Simulation summary

When ordered Ga₀.₇₅Al₀.₂₅As [#186] is calculated with r2SCAN+rVV10, the mass density is 4.93 g/cm3, the decomposition energy ΔEd (compound minus competing phases) is 14 meV/atom and the cohesive energy is 3.60 eV atom⁻¹.

When Li2W2O7 [I4/mmm] is calculated with r2SCAN+D4, the mass density is 6.51 g/cm3 and the decomposition energy ΔEd (compound minus competing phases) is 178 meV/atom.

When Hf₂Cd [#139] is calculated with r2SCAN+rVV10, the mass density is 12.21 g/cm3, the decomposition energy ΔEd (compound minus competing phases) is -32 meV/atom, the cohesive energy is 5.00 eV atom⁻¹ and the electronic density of states at the Fermi level N(EF) is 0.55 per eV per atom.

When H|Si2Ge1|F at −1.7% strain with 15×10¹² electrons per cm² is calculated with LDA (rigid bands), the Stark shift ΔEg is -95 meV.

We ran r²SCAN on CoP₂ [#205] and found that its volume is 13.2 Å³ per atom.

We ran r²SCAN on Si4BC4P [P3m1] and found that its total magnetic moment per atom is 0.00 μB/atom.

We ran optB86b-vdW on TlSnF₃ [#161] and found that its mass density is 6.33 g/cm3 and its decomposition energy ΔEd (compound minus competing phases) is 13 meV/atom.

When Li₁₁Ta₃O₁₂F₂ [#12] is calculated with HSE, the calculated smallest direct gap is 5.25 eV.

When alpha-Na₃AlH₆ is calculated with r²SCAN, the heat of formation is -0.27 eV atom⁻¹. Experiment gives it a formation enthalpy of -238 kJ/mol.

When SiO2: α-quartz with 1 N, 2 Na and 2 H added, and 1 O removed, in charge state +1, structure 30810b is calculated with PBEsol, the relative energy (starting structure = 0) is -2.26 eV.

We ran PBEsol on Si: the Si(001) surface with 1 As, 2 P and 2 H added, structure aac366 and found that its relative energy (starting structure = 0) is 0.79 eV.

When MgGaAlO₄ [#74] is calculated with r²SCAN, the volume is 9.9 Å³ per atom.

We ran r2SCAN+U, at the ground state's structure on PbFCl-type BaBrF and found that its estimated depth of the Eu²⁺ 5d level below the conduction band minimum is 0.17 eV.

We ran r²SCAN on the (331) surface of Heusler Rh2ZrSn [Fm-3m] and found that its surface energy per unit area is 1.46 J/m2.

We ran GGA-PBEsol on the Ti–InP(110) junction with 2 ML of MgS inserted at the interface and found that its log₁₀(midgap DOS) is 12.85 per eV and cm² and its separation work is 1.24 J/m2.

We ran PBE (216 sites) on the negatively charged NV center in diamond and found that its spin-Hamiltonian parameter D is 2320 MHz, its E (ZFS) is 0.196 MHz, its ¹³C isotropic hyperfine constant a at the C1 site is 119 MHz and its ¹³C anisotropic hyperfine parameter b (C1 site) is 26.3 MHz.